First-principles data

We ran r2SCAN on monoclinic Pb2GeTe2Se (space group No. 15) (remark: doubtful: the cell and its end members may not have kept one structure) and found that its energy relative to the composition-weighted average of Pb2GeTe3 and Pb2GeSe3 in their Immm forms is 9.514 meV atom⁻¹.

When the (010) face of monoclinic MoAs2 (molybdenum diarsenide) (space group No. 12) (6.6 Å thick film) is calculated with r2SCAN, the mean nearest-neighbour (NN) spacing is 2.546 Å, the z_max − z_min of the slab's atomic positions is 5.229 Å and the separation of the closest pair of atoms is 2.487 Å.

When a neutral Zn-on-Au antisite defect (Zn_Au) (4-fold site) in orthorhombic Ba2Au3Zn4Sn (space group No. 21) (supercell of 30 atoms) is calculated with r2SCAN, the mean outward relaxation of the nearest neighbours around the defect is -0.059 Å and the maximum displacement of a host atom from its unrelaxed position is 0.181 Å.

When trigonal Bi2STeCl2 (space group No. 156) is calculated with r2SCAN+D3(BJ), the a-axis length is 4.145 Å and the lattice parameter c is 12.31 Å.

When the (110) surface of Ti5NiGa4 (space group P4/mmm) (5.9 Å film) is calculated with r2SCAN, the mean nearest-neighbour (NN) spacing is 2.698 Å, the z_max − z_min of the slab's atomic positions is 4.063 Å and the separation of the closest pair of atoms is 2.494 Å.

When the (110) face of tetragonal Ta3Mn (space group No. 123) (8.8 Å thick film) is calculated with HISS+SOC, the density of electronic states g(E) within roughly 0.2 eV on either side of the Fermi level is 0.709 states/eV per atom.

We ran PBEsol+U on cubic Cs2UBr6 (dicesium uranium hexabromide) (space group No. 225) (remark: doubtful: the cells may be in different spin or electronic states, so their differences needn't come from the stated change) and found that its largest on-site spin moment is 1.988 μ_B.

We ran LAK on Ga on a lattice site (Ga_Ti) in α-titanium (5.56% Ga doping) and found that its density of electronic states g(E) within roughly 0.4 eV on either side of the Fermi level is 1.050 states/eV per atom.

When delafossite LaCuO2 (space group No. 166) is calculated with r2SCAN, the volume per atom is 18.1 Å^3/atom. When LaCuO2 (R-3m) is measured, the volume is 18.10 Å³/atom (diffraction).

We ran HSE06 on the (101) face of tetragonal NbCu2 (space group No. 139) (10.5 Å thick film) and found that its density of electronic states g(E) within roughly 0.2 eV on either side of the Fermi level is 0.467 states/eV per atom.

We ran PBEsol on orthorhombic Pd2PtAgO6 (space group No. 65) and found that its density of electronic states g(E) within roughly 0.4 eV on either side of the Fermi level is 0.362 states/eV per atom and its energy relative to the composition-weighted average of Pt3AgO6 and Pd3AgO6 in their Cmmm forms is 5.854 meV atom⁻¹.

When a neutral Hf vacancy in Ca3YHf2As6 (space group C2/m) (36-atom cell) is calculated with r2SCAN, the mean outward relaxation of the nearest neighbours around the defect is 0.046 Å and the maximum displacement of a host atom from its unrelaxed position is 0.118 Å.

We ran r2SCAN on the (110) face of monoclinic La2Si2O7 (lanthanum pyrosilicate) (space group No. 12) (5.7 Å thick film) and found that its surface energy per unit area is 0.99 J/m².

When Sb replacing Se (Sb_Se) (site 2 of 3) in monoclinic Cd2Zn4S3Se3 (space group No. 6) (1/6 substitution) is calculated with MACE-MPA-0+D3(BJ) (machine-learned potential), the ΔE_sub is 2.10 eV.

When Pb replacing Mg (Pb_Mg) in orthorhombic BaMgAg (space group No. 62) (1/8 substitution) is calculated with WC (remark: doubtful: it includes the strain energy of another functional's geometry), the ΔE_sub is -0.67 eV.

When a thin (110)-oriented layer of PtHg (about 8 Å thick, with cadmium in place of the outermost mercury) is calculated with WC, the computed band gap E_g is 0.00 eV.